Computed values

Task: estimate the DFT-PBEsol result for CuGeF6 (No. 2).
Answer: K_0 31 GPa

Task: estimate the AM05 result for ordered Mg0.75Hg0.25S0.75Se0.25 (No. 8).
Answer: average electron effective mass 0.19 m_0

Task: estimate the DFT-PBEsol result for Mg3Zn3S2Te3Se (Cm) (+2% uniaxial strain along [010]).
Answer: ε(0) 9.6

Task: estimate the hybrid DFT (HSE06) result for Al3Ti2 (No. 12).
Answer: calculated electronic band gap 0.00 eV

Q: What does r2SCAN+rVV10 give for IrPtGeSi (Pmn21)?
A: The average volume per atom is 15.1 Å³ per atom.

Task: estimate the DFT (LDA) result for Au3N (No. 221).
Answer: heat of formation 0.86 eV/atom

Q: What does DFT (r2SCAN) give for IrKS2 (No. 166)?
A: The ε(0) is 9.6.

Task: estimate the DFT (r2SCAN) result for BaSrCa2S4 (Cmmm).
Answer: average electronic part of the relative permittivity 4.482 and direction-averaged n(0) 2.117

Task: estimate the DFT-PBEsol result for Ga2SeTe2 (Cc).
Answer: average electron effective mass 0.23 m_0

Task: estimate the DFT-PBEsol result for Ga2InP3 (No. 119) (biaxial ε_∥ = -1.2%, (001) plane).
Answer: average volume per atom 21.5 Å³ per atom

Task: estimate the AM05 result for Cu (Fm-3m).
Answer: average volume per atom 11.4 Å³ per atom
Measurements on it find a volume of 11.81 Å³/atom (diffraction).

Q: What does DFT (r2SCAN) give for Cu2ZrGe (No. 225) (remark: without LO-TO splitting)?
A: The highest-frequency Γ mode without LO–TO splitting is 194 cm^-1.